Simulation summary

WC gives LaIn₃ (space group Pm3̄m) a volume of 26.2 Å³/atom.
DFT (PBEsol) gives HfTi₂Si₃ (space group Cmmm) (12 GPa) a volume of 14.0 Å³/atom.
DFT (r2SCAN) gives Pt₃PdSi₂ (space group Amm2) (+2% (010) biaxial strain) a volume of 14.7 Å³/atom.
PET-OMat-S (machine-learned potential) predicts that MnFe₃ (space group C2/m) has a volume of 11.0 Å³/atom.
PBE+D3(BJ) gives demicheleite-(Cl) (bismuth sulfide chloride) a volume of 25.3 Å³/atom. Measurements on BiSCl (Pnma) find a volume of 25.33 Å³/atom (diffraction).
CHGNet 0.3.0+D3(BJ) (machine-learned potential) predicts that Zr₃Se₂S₄ (space group P1̄) has a volume of 23.3 Å³/atom.
PET-OMat-S (machine-learned potential) predicts that lutetium niobate (space group P4̄m2) has a volume of 11.4 Å³/atom.
rVV10 predicts that TiSTe (space group P3m1) has a volume of 23.8 Å³/atom.